According to hybrid DFT (HSE06), Cu2O (Pn-3m) has a calculated least direct gap of 2.06 eV. As measured, Cu2O (Pn-3m) has a band gap of 2.1 eV (298 K).
At the r2SCANh level, Nb3ScO6 (No. 189) shows a volume of 11.9 Å³/atom.
At the a model fitted to full electron-phonon transport (PBEsol, on bands fitted to HSE06's, with spin-orbit coupling) level, NaSbTe2 (No. 166) (carriers: electrons) shows a best power factor with electrons, as a mean over directions, by a model fitted to full matrix elements of 7.6 μW/(cm K²).
According to DFT (r2SCAN), the ReMo4Si3(210) surface (No. 140) has a work function of 4.50 eV.
At the DFT (r2SCAN) level, Rb2Cs2Se (No. 166) shows a bulk modulus of 4 GPa.
At the DFT (r2SCAN) level, YSiF (No. 63) (spin-orbit: if heavy) shows a phonon-limited resistivity at 300 K along the best direction in r2SCAN, with any correction for spin-orbit coupling of 28.67 μΩ cm, a ratio of the highest to the lowest resistivity by direction in r2SCAN, with any correction for spin-orbit coupling of 15.30, a phonon-limited resistivity at 77 K by Ziman's formula in r2SCAN, with any correction for spin-orbit coupling of 5.06 μΩ cm, a rise of the phonon-limited resistivity with temperature at 300 K in r2SCAN, with any correction for spin-orbit coupling of 0.390 % per K, a Drude lifetime of the electrons at 300 K of 16.3 fs and a plasma energy in r2SCAN of 2.58 eV.
At the DFT (r2SCAN) level, Sn2In4Hg2Mn (No. 10) (wavelength: 633, thickness: 10) shows a least plasma energy over polarisations of 3.82 eV, a ratio of the second-greatest to the greatest of the three principal plasma energies of 0.85, a reflectance at 633 nm of 74 %, a plasmonic quality −ε1/ε2 at 633 nm of 0.87, a lightness L* of 88 and a redness a* of 1.
According to G0W0@r2SCAN (with r2SCAN's spin-orbit coupling added), NaSrVSiO6 (F-43m) has a calculated least direct gap by G0W0 with spin-orbit coupling of 2.13 eV and a calculated excess of the least direct gap over the band gap by G0W0 with spin-orbit coupling of 0.00 eV.
At the DFT (r2SCAN) level, ordered Ga0.25Al0.75As (No. 215) shows a calculated band gap of 1.50 eV. In the lab, Ga0.25Al0.75As (alloy, F-43m) shows a band gap of 2.0 eV (300 K, indirect, Schottky barrier photoresponse).
At the DFT-PBEsol level, Ga2Ni2CoGe (No. 38) shows a density of 7.89 g/cm³, an energy above competing phases of 14 meV/atom and a states at Fermi level of 0.37 per eV per atom.
At the Boltzmann equation in r2SCAN, with Th's mass set to 140.1 level, ThCeO4 (No. 166) (temperature: 300, mass of: Th, mass: 140.1) shows a mean lattice thermal conductivity at 300 K by the Boltzmann equation in r2SCAN, with one element's mass changed of 10.01 W/(m K), a lattice thermal conductivity in its best direction at 300 K by the Boltzmann equation in r2SCAN, with one element's mass changed of 10.35 W/(m K), a lattice thermal conductivity in its worst direction at 300 K by the Boltzmann equation in r2SCAN, with one element's mass changed of 9.84 W/(m K), a ratio of the best direction's lattice thermal conductivity to the worst's at 300 K by the Boltzmann equation in r2SCAN, with one element's mass changed of 1.05, a mean lattice thermal conductivity with one isotope of each element at 300 K by the Boltzmann equation in r2SCAN, with one element's mass changed of 10.02 W/(m K) and a mean width of the phonons, as a share of their frequency, at 300 K by the Boltzmann equation in r2SCAN, with one element's mass changed of 2.32 %.
According to DFT (r2SCAN), Ca2OBr2 (No. 62) has a shear modulus of 12 GPa and a Young's modulus of 32 GPa.
According to DFT (r2SCAN), the YTbSe2(10-14) surface (No. 166) has a surface energy of 0.48 J/m2.
At the DFT (r2SCAN) level, RuIn3 (P42/mnm) shows a lattice thermal conductivity along a at 300 K by the Boltzmann equation in r2SCAN of 3.99 W/(m K), a lattice thermal conductivity along b at 300 K by the Boltzmann equation in r2SCAN of 3.99 W/(m K), a lattice thermal conductivity along c at 300 K by the Boltzmann equation in r2SCAN of 3.33 W/(m K), a free path beyond which half of the heat is carried at 300 K by the Boltzmann equation in r2SCAN of 49.2 nm, a mean lattice thermal conductivity with one isotope of each element at 300 K by the Boltzmann equation in r2SCAN of 3.79 W/(m K) and a share of the heat-carrying phonons' scattering that is by four-phonon collisions at 300 K by the Boltzmann equation in r2SCAN of 7.0 %. In the lab, it shows a thermal conductivity of 5.5 W/(m K) (300 K, less the electrons' part, lattice part) and a thermal conductivity of 2 W/(m K) (polycrystal, 290 K, steady state).
At the DFT (r2SCAN) level, Ta6CoZnCu8O24 (No. 146) shows a formation energy of -1.96 eV/atom.
According to DFT-PBEsol, Ag2LiSb (No. 139) has a magnetic moment of 0.00 μB/atom.
At the r2SCAN+rVV10 level, the Pd2K2RbCsP4(001) surface (No. 38) shows a surface energy of 0.40 J/m2.
According to DFT (r2SCAN), Ga5Cu3La2 (No. 99) has a phonon-limited resistivity at 300 K along the best direction of 18.50 μΩ cm, a ratio of the highest to the lowest resistivity by direction of 2.06, a phonon-limited resistivity at 77 K by Ziman's formula in r2SCAN of 4.20 μΩ cm, a rise of the phonon-limited resistivity with temperature at 300 K in r2SCAN of 0.350 % per K, a Drude lifetime of the electrons at 300 K in r2SCAN of 9.5 fs and a plasma energy in r2SCAN of 4.79 eV.
At the DFT (r2SCAN) level, Sn2CaBaTe2O12 (No. 149) shows a volume of 14.6 Å³/atom.
At the Boltzmann equation in r2SCAN+rVV10 level, MgTe (No. 216) (temperature: 300) shows a mean lattice thermal conductivity in r2SCAN with dispersion forces at 300 K of 15.4 W/(m K), a lattice thermal conductivity in its worst direction at 300 K by the Boltzmann equation in r2SCAN of 15.37 W/(m K), a ratio of the best direction's lattice thermal conductivity to the worst's at 300 K by the Boltzmann equation in r2SCAN of 1.00, a mean width of the phonons, as a share of their frequency, at 300 K by the Boltzmann equation in r2SCAN of 0.82 % and a share of the lattice thermal conductivity that is tunnelling between modes at 300 K by the Boltzmann equation in r2SCAN of 0.72 %.
According to r2SCAN, without spin-orbit coupling, over all directions, ordered Mg0.125Zn0.875Se (No. 216) has an electron effective mass of 0.14 m_e.
According to DFT (r2SCAN), Bi2RuCa6 (No. 14) has a volume of 33.1 Å³/atom.
At the DFT (r2SCAN) level, Mn4CsO8 (No. 8) shows a shear modulus of 67 GPa and a Young's modulus of 175 GPa.
According to r2SCAN+rVV10, the MoWSe2S2(10-15) surface (No. 187) (remark: may be polar) has a surface energy of 1.11 J/m2.